Simulation summary

tetragonal Rb16Hg7PdF32 (P4/mmm) | r2SCAN0 | volume per atom: 20.0 Å3/atom
monoclinic InSbSe (C2/m) | r2SCAN+rVV10 | volume per atom: 31.5 Å3/atom
NaSr4B3N6 (Im-3m) | r²SCAN | volume per atom: 15.3 Å3/atom; vs expt.: volume 15.48 Å³/atom (diffraction)
monoclinic Lu12Ta3TcO28 (C2) | r²SCAN | volume per atom: 12.7 Å3/atom
tetragonal Sm8HfPd7Sb16 (I-4m2) | r²SCAN | volume per atom: 24.5 Å3/atom
monoclinic Ca2MgTeO6 (C2/m) | r²SCAN | volume per atom: 11.7 Å3/atom
inverse spinel zinc orthostannate (Imma) | r²SCAN | volume per atom: 11.6 Å3/atom
Ca3Bi2O (Pbam) | r²SCAN | volume per atom: 26.9 Å3/atom
tetragonal MgCd4S5 (I-4) | r2SCAN+rVV10 | volume per atom: 24.4 Å3/atom
trigonal HoCuSeS (P3m1) | r2SCAN+rVV10 | volume per atom: 21.2 Å3/atom
orthorhombic Ti2Ge3 (Cmce) | r²SCAN | volume per atom: 16.8 Å3/atom
ZnIn2SeS3 (P2/m) | r2SCAN+rVV10 | volume per atom: 23.8 Å3/atom
trigonal SrGaGe2 (P-3m1) | r2SCAN+rVV10 | volume per atom: 23.7 Å3/atom
monoclinic ZrTa11Si24 (C2) | r²SCAN | volume per atom: 14.6 Å3/atom
tetragonal Mg15Zn16SnS32 (I-4m2) | r2SCANh | volume per atom: 21.3 Å3/atom
Cu2PdTe6 (P21/c) | r2SCAN+rVV10 | volume per atom: 27.9 Å3/atom